Computed values

| Compound | Symmetry | Theory | Result | measured |
|---|---|---|---|---|
| Sr2MnNbO6 | I4/m | MACE-MPA-0 (machine-learned potential) | ΔE relative to Fm-3m -25.29 meV/atom | - |
| CO2-III | - | MACE-MPA-0+D3(BJ) (machine-learned potential) | Voigt–Reuss–Hill shear modulus 3.63 GPa; Young's modulus E in the Hill approximation 9.75 GPa; ΔE relative to Pnma -8.80 meV/atom; isotropic Poisson ratio (VRH) 0.345 | CO2 (Pa-3): Poisson's ratio 0.26 (80 K); CO2 (solid, Pa-3): Young's modulus 13.12 GPa (80 K) |